Calculated properties

BiAsSTe2 (#160), fixed BiSbSTe2 cell / LDA (remark: without LO-TO splitting) / top zone-centre optical mode: 204 cm-1
Ge2ZrSnO6 (P4/mmm) / PBE (remark: without LO-TO splitting) / top zone-centre optical mode: 819 cm-1
YAlN2 (#156) / SevenNet-l3i5+D3(BJ) (machine-learned potential) (remark: without LO-TO splitting) / top zone-centre optical mode: 738 cm-1
WIr3 (#221) / PBEsol (remark: without LO-TO splitting) / top zone-centre optical mode: 169 cm-1
ZrTiN2 (#123), biaxially strained by -0.8% in the (001) plane / PET-OMAD-S (machine-learned potential) (remark: without LO-TO splitting) / top zone-centre optical mode: 601 cm-1
InBSbAs (#160) / PET-MAD-S 1.6 (machine-learned potential) (remark: without LO-TO splitting) / top zone-centre optical mode: 644 cm-1
B1 AgCl, biaxially strained by -3% in the (111) plane / PBE (remark: without LO-TO splitting) / top zone-centre optical mode: 112 cm-1 [observed: unstrained AgCl (Fm-3m): highest zone-centre phonon = 119 cm⁻¹ (25 K, far-infrared reflection)]
Ba2AlNbO6 (#123) / MACE-MPA-0 (machine-learned potential) (remark: without LO-TO splitting) / top zone-centre optical mode: 631 cm-1
Ge4SSe3 (#123) / vdW-DF (remark: without LO-TO splitting) / top zone-centre optical mode: 180 cm-1
TiAs (#225), biaxially strained by -4.5% in the (001) plane / optB88-vdW (remark: without LO-TO splitting) / top zone-centre optical mode: 337 cm-1
GaH2F (#123) / PBE (remark: without LO-TO splitting) / top zone-centre optical mode: 1687 cm-1
Al5P3As2 (#119) / GFN1-xTB (tight binding) (remark: without LO-TO splitting) / top zone-centre optical mode: 420 cm-1
CuPt-ordered GaAlAs2 (#160), uniaxial strain ε = +0.75% along [0001] / r²SCAN (remark: without LO-TO splitting) / top zone-centre optical mode: 360 cm-1
Ag3Pd3Sb2 (I-4m2) / MACE-MPA-0 (machine-learned potential) (remark: without LO-TO splitting) / top zone-centre optical mode: 149 cm-1
TiCoNiSi2 (I-4m2) / PET-OMat-S (machine-learned potential) (remark: without LO-TO splitting) / top zone-centre optical mode: 541 cm-1
Si3Ge2Sn (#156), biaxially strained by +1% in the (0001) plane / PBEsol (remark: without LO-TO splitting) / top zone-centre optical mode: 456 cm-1
ZrWC2 (#123) / PET-OMat-S (machine-learned potential) (remark: without LO-TO splitting) / top zone-centre optical mode: 630 cm-1
Hf3MoC4 (#221) / PBEsol (remark: without LO-TO splitting) / top zone-centre optical mode: 591 cm-1
zinc-blende SiGe, biaxially strained by +1.5% in the (001) plane / LDA (remark: without LO-TO splitting) / top zone-centre optical mode: 408 cm-1 [observed: Si0.5Ge0.5 (diamond-type random alloy, Fd-3m): highest zone-centre phonon = 490 cm⁻¹ (film, 300 K, Raman scattering)]
Ga7P4Sb3 (Cm) / PET-MAD-S 1.6 (machine-learned potential) (remark: without LO-TO splitting) / top zone-centre optical mode: 358 cm-1
CuZnO2 (#156) / SevenNet-l3i5 (machine-learned potential) (remark: without LO-TO splitting) / top zone-centre optical mode: 413 cm-1
BaSrIn2O5 (#9) / PBE (remark: without LO-TO splitting) / top zone-centre optical mode: 617 cm-1
Hg2ZnTe3 (#44), biaxially strained by +1.5% in the (010) plane / PET-OMAD-S+D3(BJ) (machine-learned potential) (remark: without LO-TO splitting) / top zone-centre optical mode: 186 cm-1
NbP (#187) / PBEsol (remark: without LO-TO splitting) / top zone-centre optical mode: 370 cm-1 [observed: NbP (I41md): highest zone-centre phonon = 391 cm⁻¹ (single crystal, Raman at room temperature)]
Na2Zn (I4/mcm) / MACE-MPA-0 (machine-learned potential) (remark: doubtful: it relaxed to a cell whose proportions differ from the given one's by over 8%; without LO-TO splitting) / top zone-centre optical mode: 171 cm-1
ZrTe2, sheet, +3% biaxial strain in its plane / PBE (remark: without LO-TO splitting) / top zone-centre optical mode: 199 cm-1
Nb2O5 (#59), +2% [001] uniaxial strain, lateral dimensions fixed / PBEsol (remark: without LO-TO splitting) / top zone-centre optical mode: 951 cm-1 [observed: unstrained Nb2O5 (H, P2/m): highest zone-centre phonon = 995 cm⁻¹ (298 K)]
C, sheet, +1.2% uniaxial strain in its plane, at right angles to a shortest lattice vector / SCC-DFTB+LJ (tight binding) (remark: without LO-TO splitting) / top zone-centre optical mode: 1760 cm-1
AgCoO2 (R-3m), +1.5% uniaxial strain along [0001] / PBEsol (remark: without LO-TO splitting) / top zone-centre optical mode: 608 cm-1
InGa2N3 (#119), biaxially strained by +2% in the (001) plane, cell otherwise fixed / PBEsol (remark: without LO-TO splitting) / top zone-centre optical mode: 606 cm-1
h-BN (#194), uniaxial strain ε = +3% along [11-20] / GFN1-xTB (tight binding) (remark: without LO-TO splitting) / top zone-centre optical mode: 1219 cm-1 [observed: unstrained BN (hexagonal, AA' stacking, P63/mmc): highest zone-centre phonon = 1367 cm⁻¹ (infrared spectroscopy)]
Ga5SbP6 (#156) / PET-OMat-S (machine-learned potential) (remark: without LO-TO splitting) / top zone-centre optical mode: 351 cm-1